| Crystal | Symmetry | Case | experimental value | Method | Remark | Total magnetic moment per atom [μ_B/atom] |
|---|---|---|---|---|---|---|
| Gd3CuAg2O6 | C2/m | - | - | PBEsol | - | 1.75 |
| Cu2CoBr4 | I-42m | - | - | r²SCANh | - | 0.43 |
| Fe8SbAs3 | I4mm | - | - | HSE06 | - | 2.06 |
| VHfSe2Te2 | P2/m | - | - | LAK | - | 0.21 |
| VBrCl | P3m1 | - | - | rVV10 | not the ground state | 1.00 |
| SnPtRhMn | F-43m | - | - | r2SCAN | - | 1.17 |
| D022 Pt3V | I4/mmm | - | saturation moment per atom = 0.025 μB (4.2 K, high-field magnetization to 150 kOe) | HSEsol | - | 0.29 |
| Al2NiMn | Cmmm | - | Ni0.5Mn0.5Al (alloy, Pm-3m): saturation moment per atom = 0.385 μB (4 K, vibrating sample magnetometry) | LDA | - | 0.51 |
| PdAu2Cr | P4/mmm | - | - | PBEsol+SOC | - | 1.02 |
| GaCrCu2O4 | C2/m | - | - | PBEsol+SOC | - | 0.00 |
| PbVO2 | R-3m | +1% uniaxial deformation along [11-20] | - | BEEF-vdW | - | 0.45 |
| Al3VZr2 | R-3m | -1.2% uniaxial deformation along [0001] | - | HSE12s | - | 0.31 |
| NiPt7 | Fm-3m | +2% biaxial strain parallel to (001) | - | r²SCAN+rVV10 | doubtful | 0.39 |
| Cs2VF4 | I4/mmm | - | - | HSE06 | - | 0.00 |
| MnCd2I6 | P-31m | - | - | HLE17 | - | 0.56 |
| Ag3AuTi2 | P4mm | lattice fixed to that of Sc2AuAg3 | - | PBEsol+SOC | - | 0.16 |
| HgMn2SeTe2 | Cm | - | - | HSE06 | not the ground state | 1.67 |
| CuSeO3 | P21/m | - | CuSeO3 (Pnma): saturation moment per atom = 0.16 μB (powder, SQUID magnetometry in 1 T) | HSE06 | - | 0.20 |
| GaAg2Ce | Fm-3m | - | - | r2SCAN | - | 0.26 |
| TiMnRu2 | P4/mmm | - | - | AM05 | - | 0.79 |
| antiperovskite AlGd3C | - | - | - | HSE06 | - | 4.24 |
| ThCr2Si2-type Co2LaP2 | - | at 6 GPa | Co2LaP2 (tetragonal, I4/mmm) at ambient pressure: saturation moment per atom = 0.156 μB (magnetic measurement) | HSE06 | - | 0.33 |
| Cu2ZnMg2O5 | Imm2 | - | - | LDA | - | 0.20 |
| In3Fe2Mn | P4/mmm | - | - | PBEsol | - | 1.25 |
| D019 InNi3 | - | biaxially strained by +4.5% in the (11-20) plane, cell otherwise fixed | - | WC | - | 0.15 |
| Au8CuCo | Cmmm | - | - | SOGGA | not the ground state | 0.16 |
| MnHf3O | Pm-3m | - | - | PBEsol | - | 0.48 |
| ReWSe2Te2 | P3m1 | - | - | HISS | - | 0.17 |
| Al4Re3MnY2C2 | Fmmm | - | - | AM05 | - | 0.11 |
| AlCuCoIr | F-43m | - | - | r²SCAN+SOC | - | 0.37 |
| AlMn2B2 MAB phase | - | +3% biaxial strain parallel to (001) | - | BEEF-vdW | - | 0.19 |
| Ni4W | R-3m | - | - | r²SCAN+SOC | - | 0.47 |